Calculated properties

At the PBEsol level, PtPdF8 (space group C2) (under uniaxial strain of -0.5% in the [100] direction) (remark: doubtful: the k-points may have missed a band edge, or a crossing of bands) shows an effective mass of electrons of 3.66 m₀. At the r2SCAN level, LiScBr4 (space group Cmmm) (remark: doubtful) shows an effective mass of electrons of 1.52 m₀. At the LDA level, Hf3ZrO8 (space group P-42m) (-3% uniaxial strain along [001], other dimensions held) shows an effective mass of electrons of 0.75 m₀. At the rev-vdW-DF2 level, cotunnite-type stannous chloride (space group Pnma) (remark: doubtful) shows an effective mass of electrons of 0.90 m₀. According to r²SCAN+D3(BJ), GaBP2 (space group R3m) has an effective mass of electrons of 0.31 m₀. At the PW91 level, cubic strontium zirconate (space group Pm-3m) shows an effective mass of electrons of 0.50 m₀. According to PBEsol, LuScZr2O7 (space group Imma) has an effective mass of electrons of 0.60 m₀. At the LDA level, Ga2AlBAs4 (space group Cm) shows an effective mass of electrons of 0.33 m₀. At the r²SCAN+D3(BJ) level, InGa2Al2As5 (space group Cm) (+2% equibiaxial strain in (001)) shows an effective mass of electrons of 0.07 m₀. At the r²SCAN+D3(BJ) level, PbCdSSe (space group R3m) (at 1 GPa) shows an effective mass of electrons of 0.22 m₀. At the PBEsol level, InGaScAlO6 (space group R3) (under uniaxial strain of +1% in the [0001] direction) shows an effective mass of electrons of 0.35 m₀. According to LDA, Hg2ZnTe3 (space group C2) (+1% uniaxial strain along [100]) (remark: doubtful) has an effective mass of electrons of 0.23 m₀. According to LDA, YAl2N3 (space group Cmc21) (+2% uniaxial strain along [010]) has an effective mass of electrons of 0.57 m₀. At the r2SCAN level, Cu3TeS3Cl (space group R3m) (+3% equibiaxial strain in (0001)) shows an effective mass of electrons of 0.35 m₀. According to WC, SnSi3O8 (space group P3) (at 1.5 GPa) has an effective mass of electrons of 0.85 m₀. According to mBJ, lead nickel tungstate (space group Fm-3m) has an effective mass of electrons of 2.62 m₀. At the PBE level, BaSrZr2O6 (space group Fm-3m) shows an effective mass of electrons of 0.49 m₀. At the r²SCAN+rVV10 level, Cd4SeTe3 (space group Pmm2) shows an effective mass of electrons of 0.08 m₀. According to r2SCAN, ZrHfO4 (space group P-4m2) (at 6 GPa) has an effective mass of electrons of 0.86 m₀. According to PBE+D3, Al3P2As (space group P3m1) has an effective mass of electrons of 0.33 m₀. At the PBE level, 15R-zinc sulfide (space group R3m) (under uniaxial strain of -3.6% in the [11-20] direction) shows an effective mass of electrons of 0.17 m₀. In experiments on unstrained ZnS (F-43m), the electron mass is 0.2 m_e (infrared cyclotron resonance in pulsed fields). According to WC, MgHgTe2 (space group P3m1) has an effective mass of electrons of 0.05 m₀. At the revPBE level, CsNaHI (space group P4mm) shows an effective mass of electrons of 0.50 m₀. At the PBE level, BaAl2HfO6 (space group P4/mmm) (at 5 GPa) shows an effective mass of electrons of 0.54 m₀.